Computed values

## Tl3Pb2NpSe6 (C2/m)
r2SCAN+rVV10 results
computed electronic band gap: 0.47 eV

## BiBr₂Cl (No. 12)
HSE06 results
computed electronic band gap: 3.60 eV

## Sr₃W₅N₁₂ (No. 230)
HSE06 results
computed electronic band gap: 1.69 eV

## C₄H₆N₆O₅ (No. 4)
HSE06 results
computed electronic band gap: 3.35 eV

## NaYbCu₂F₈ (No. 97)
r2SCAN+U results
computed electronic band gap: 1.24 eV

## La₂Pt₄AsP₃ (No. 115)
r2SCAN results
computed electronic band gap: 0.00 eV

## NaTlRaO3 (C2/c)
HSE06 results
computed electronic band gap: 2.24 eV

## ordered W₀.₅Mo₀.₅S₂ (No. 164)
GW (G0W0 from r2SCAN) results
computed electronic band gap: 1.45 eV
lab value: W0.5Mo0.5S2 (alloy, P63/mmc): band gap = 1.4 eV (photoluminescence at ambient conditions)

## MgCuAu₁₄ (No. 123)
r2SCAN results
computed electronic band gap: 0.00 eV

## CaCe₂PdPt₂Pb₃ (No. 38)
HSE06 results
computed electronic band gap: 0.00 eV

## Cs₂Co₃FeF₁₂ (No. 166)
HSE06 results
computed electronic band gap: 0.00 eV

## Tl₃Cd₂SbO₆ (No. 12)
HSE06 results
computed electronic band gap: 1.43 eV

## CrGe₂F₆ (No. 15)
HSE06 results
computed electronic band gap: 4.20 eV

## Y₂PdSb₂ (No. 186)
HSE06 results
computed electronic band gap: 0.00 eV

## ZnNb₆Te₈ (No. 147)
HSE06 results
computed electronic band gap: 0.00 eV

## NaCuZrSe₂S (No. 63)
HSE06 results
computed electronic band gap: 1.04 eV

## MgCdSi₂As₄ (No. 82)
HSE06 results
computed electronic band gap: 1.88 eV

## RbRuH₂Cl₈ (No. 2)
HSE06 results
computed electronic band gap: 1.94 eV

## C10H20I2Si2 (P-1)
r2SCAN+rVV10 results
computed electronic band gap: 2.69 eV

## Cu₂CrTe₃ (No. 12)
HSE06 results
computed electronic band gap: 0.00 eV

## Fe₄OF₇ (No. 4)
HSE06 results
computed electronic band gap: 1.93 eV

## CsCuF₅ (No. 71)
HSE06 results
computed electronic band gap: 2.50 eV

## Na2BaU2O7 (I4/mmm)
HSE06 results
computed electronic band gap: 3.80 eV

## Y2AgAuO4 (P-6m2)
HSE06 results
computed electronic band gap: 3.44 eV